According to PET-OMat-S+D3(BJ) (machine-learned potential), zincblende gallium monoarsenide (F-43m) has a cell volume per atom of 23.0 Å³/atom. In experiments on GaAs (F-43m), the volume is 22.59 Å³/atom (diffraction).